First-principles data

- K2NiF4-type strontium orthotitanate, Mn-on-Ti substitution, 1/5 substitution: GW (G0W0@r2SCAN) calculated maximum gap around the Fermi energy 3.788 eV, calculated HOMO-LUMO gap 3.788 eV; vs experimental value: undoped Sr2TiO4 (I4/mmm): band gap 3.52 eV (powder, 295 K, diffuse reflectance)
- trigonal GST-147: r2SCAN+rVV10 calculated maximum gap around the Fermi energy 0.251 eV, calculated HOMO-LUMO gap 0.251 eV; vs experimental value: GeSb4Te7 (amorphous): optical gap 0.5 eV (film, optical transmission)
- Be$_{2}$BO$_{3}$F in R$\bar{3}$c, Si-on-B substitution, 1/6 substitution: GW (G0W0@r2SCAN) calculated maximum gap around the Fermi energy 5.061 eV, calculated HOMO-LUMO gap 5.061 eV
- La$_{2}$TaNbO$_{8}$ in P2, Zr-on-La substitution (site 1 of 2), 1/4 substitution: DD-r2SCANH calculated maximum gap around the Fermi energy 3.052 eV, calculated HOMO-LUMO gap 2.234 eV, net spin magnetic moment per cell 1 Bohr magnetons, maximum site-projected spin moment 0.752 Bohr magnetons
- TiRhCuSn in F$\bar{4}$3m, neutral Cu-site vacancy, 32-atom supercell: DFT-HSE06 calculated maximum gap around the Fermi energy 0.328 eV, calculated HOMO-LUMO gap 0.000 eV
- hexagonal delafossite YCuO$_{2}$, Ag-on-Cu substitution, 1/8 substitution: DFT-HSE06 calculated maximum gap around the Fermi energy 3.883 eV, calculated HOMO-LUMO gap 3.883 eV; vs experimental value: undoped YCuO2 (phase not stated): optical gap 3.5 eV
- Cd2Zn2Se3Te in Pm, P substituting for Se (site 5 of 6), 1 in 12: DFT-r2SCAN (remark: doubtful: the moment doesn't fit the electron count, so bands are partly filled on this k-mesh) calculated maximum gap around the Fermi energy 0.705 eV, calculated HOMO-LUMO gap 0.000 eV
- Ba$_{2}$BiNbO$_{6}$ in I4/m, neutral Nb-on-Bi antisite defect, 40-atom supercell: DFT-HSE06 calculated maximum gap around the Fermi energy 1.447 eV, calculated HOMO-LUMO gap 0.000 eV, net spin magnetic moment per cell 2 Bohr magnetons, maximum site-projected spin moment 0.795 Bohr magnetons; vs experimental value: Ba2BiNbO6 (double perovskite, R-3): band gap 2.8 eV (film, 300 K, UV-vis-NIR absorption)